Simulation summary

epsilon-TiH$_{2}$ / LDA / volume 6.8 Å³ per atom; vs observed: volume = 7.25 Å³/atom (diffraction)
Sn2Si3C4Ge (R3m), at 6 GPa / revTPSS / density of states within about 0.2 eV of the Fermi level 0.210 states/eV per atom
Hf3Ti2N5 (Immm) / MS2 / density of states within about 0.2 eV of the Fermi level 0.381 states/eV per atom
stishovite (SiO$_{2}$) / HSE06@PBE / theoretical band gap 7.16 eV; vs observed: optical gap = 8.75 eV (single crystal, 290 K, optical absorption threshold)